PBE+D3 predicts that 4H-silicon carbide (10-10) (8.0 Å layer with hydrogen surface passivation) has an E_vac − E_CBM of 2.3 eV.
LDA gives GeSi5 (010) (Imm2) (11.6 Å layer with hydrogen surface passivation) an E_vac − E_CBM of 3.8 eV.
PBEsol gives BaSeS3 (100) (P21/m) (film 5.4 angstroms in thickness) an E_vac − E_CBM of 3.6 eV.
HSE06@PBE predicts that an atomically thin sheet of ordered SnS0.5Se1.5 (Cm) (1-layer-thick film) (remark: doubtful) has an E_vac − E_CBM of 5.0 eV.
HSE06@PBE gives Ga2AlP3 (100) (I-4m2) (film 7.7 angstroms in thickness) an E_vac − E_CBM of 4.0 eV.
PBE predicts that CdHgZnS3 (11-20) (P3m1) (film 4.0 angstroms in thickness) has an E_vac − E_CBM of 3.9 eV.
r²SCAN gives the (010) surface of LiCoF4 (P21/c) (9.6 Å film) (remark: not the ground state) an E_vac − E_CBM of 7.5 eV.
HSE06 predicts that the (001) surface of perovskite BaZrS3 (Pnma) (10.5 Å film) (remark: doubtful: a label or description may not fit the structure that was computed) has an E_vac − E_CBM of 4.5 eV.
PBE predicts that PbSiC2 (11-20) (P63mc) (film 6.8 angstroms in thickness) has an E_vac − E_CBM of 3.2 eV.
revTPSS predicts that BaSrHfZrO6 (100) (I-4) (film 8.8 angstroms in thickness) has an E_vac − E_CBM of 2.0 eV.
LDA gives an atomically thin sheet of beta-indium monoselenide (1-layer-thick film) an E_vac − E_CBM of 4.7 eV. As measured, InSe (layered, R3m) has an electron affinity of 4.45 eV (few layers).
LDA gives a (100)-oriented film of zirconia (ca. 8 Å thick, outermost oxygen exchanged for selenium) an E_vac − E_CBM of 4.8 eV.
LDA predicts that aluminum niobate (010) (Pnc2) (film 9.2 angstroms in thickness) has an E_vac − E_CBM of 4.7 eV.
rev-vdW-DF2 gives a sheet of 2H-VTe2 (P63/mmc) (1 layer) an E_vac − E_CBM of 5.1 eV.
PBE+D3 gives a sheet of Janus SnSSe (P3m1) (3 layers) (remark: doubtful) an E_vac − E_CBM of 5.6 eV.
PBE predicts that Li2AgBr3 (010) (C2/m) (film 12.0 angstroms in thickness) has an E_vac − E_CBM of 3.4 eV.
HSE06@PBE gives ordered Mg0.5Zn0.5O (11-20) (P3m1) (film 9.8 angstroms in thickness) an E_vac − E_CBM of 3.4 eV.
PBEsol predicts that InGaO3 (11-20) (R3c) (film 7.9 angstroms in thickness) has an E_vac − E_CBM of 5.5 eV.
WC gives a sheet of Bi2Se3 an E_vac − E_CBM of 5.1 eV.
PBE gives a neutral As-on-P antisite (site 1 of 3) in a sheet of Si2AsP (36-atom cell) (remark: doubtful) an E_vac − E_CBM of 3.9 eV.
rev-vdW-DF2 predicts that an atomically thin sheet of boron nitride (Fmm2) (2-layer) has an E_vac − E_CBM of 1.8 eV. Experiment gives BN (cubic, F-43m) an electron affinity of -0.3 eV.
LDA gives a (110)-oriented surface of stishovite (silica) (film 14.8 angstroms in thickness) an E_vac − E_CBM of 4.5 eV. In experiments on SiO2 (phase not stated), the electron affinity is 0.9 eV.
HSEsol predicts that indium monotelluride (010) (C2/m) (film 8.8 angstroms in thickness) has an E_vac − E_CBM of 4.4 eV.
SCAN predicts that InGa2As3 (010) (Imm2) (film 18.7 angstroms in thickness) has an E_vac − E_CBM of 4.3 eV.